rev-vdW-DF2 run on trigonal Br6PbTi (P312, trigonal) finished: G_H = 4.38 GPa, E_Hill = 11.65 GPa, C11 = 23.11 GPa, C12 = 12.64 GPa, C13 = 2.79 GPa
r²SCAN run on monoclinic GePdPt3Si3 (Pm, monoclinic) finished: mean atomic volume = 15.4 Å^3/atom
MACE-MPA-0 (machine-learned potential) run on TaNbC2 (Pmm2) finished: G_H = 87.63 GPa, E_Hill = 240.7 GPa, ν_VRH = 0.373, polycrystalline longitudinal sound velocity = 6.409 km/s, polycrystalline shear wave velocity = 2.884 km/s, elastic-constant Debye temperature T_D = 426.1 K
GGA-PBE run on orthorhombic GeO3Sn (Amm2, orthorhombic) finished: mean atomic volume = 13.9 Å^3/atom
GFN1-xTB (tight binding) run on wurtzite InN (P63mc), +1.6% biaxial strain in the (0001) plane finished: strain energy E_s = 3.623 meV/atom, average in-plane stress (tensile positive) = 2.044 GPa
r²SCAN run on orthorhombic BaHfO6PbSr (Pmm2, orthorhombic) (remark: doubtful) finished: conduction-band effective mass = 0.30 m₀
Stillinger-Weber (force field) run on CdHgS2 (P-4m2), -1% uniaxial strain along [110] finished: strain energy E_s = 0.534 meV/atom, uniaxial normal stress (compression negative) = -0.681 GPa
GGA-PBEsol run on tetragonal HfN3NbZr (I4mm, tetragonal), +1.6% isotropic strain within the (001) plane finished: mean atomic volume = 11.5 Å^3/atom
GGA-PBE run on IrNi7Ge2Si6 (Pm) finished: cell length a = 5.278 Å, cell length b = 3.396 Å, cell parameter along the c axis = 11.53 Å, crystal density = 7.367 g cm⁻³, average nearest-neighbor distance ⟨d_NN⟩ = 2.319 Å, conventional unit cell angle β = 90.23 degrees
MACE-MPA-0 (machine-learned potential) run on tetragonal BaGe2O6Pb (P4/mmm, tetragonal) finished: mean atomic volume = 12.3 Å^3/atom
r²SCAN run on rhombohedral GaP (R-3m, rhombohedral) finished: G_H = 55.49 GPa, E_Hill = 135.9 GPa, energy relative to the Pa-3 phase = -32.96 meV/atom, ν_VRH = 0.224, empirically predicted hardness H_V = 8.379 GPa [experiment: GaP (F-43m): shear modulus 55.3 GPa (isotropic average of measured elastic constants), Young's modulus 140 GPa, Poisson's ratio 0.31 (single crystal), Knoop hardness 945 kgf/mm², or 9.27 GPa (300 K)]
r²SCAN run on hexagonal Au5Sr (P6/mmm, hexagonal) finished: cell length a = 5.668 Å, crystal density = 13.89 g cm⁻³, average nearest-neighbor distance ⟨d_NN⟩ = 2.900 Å [experiment: a = 5.627, c = 4.616 Å (diffraction)]
PW91 run on rhombohedral In3N7Sc4 (R-3m, rhombohedral), ordering with R-3m symmetry, 43% of pairs unlike finished: calculated E_g^dir = 1.925 eV
GGA-PBE run on tetragonal As2HfNi4 (P42/mnm, tetragonal) finished: cell length a = 7.045 Å, cell parameter along the c axis = 3.751 Å
DFT-LDA run on InGaAl2P4 (Cm) finished: directional harmonic mean hole mass ⟨1/m_h*⟩⁻¹ = 0.261 m₀
PBE+D3(BJ) run on trigonal SSeTi (P3m1, trigonal) finished: crystal density = 4.559 g cm⁻³, average nearest-neighbor distance ⟨d_NN⟩ = 2.451 Å, cell length a = 3.417 Å, cell parameter along the c axis = 5.723 Å, ⟨d_NN⟩ (Ti site, 6-fold coordination) = 2.477 Å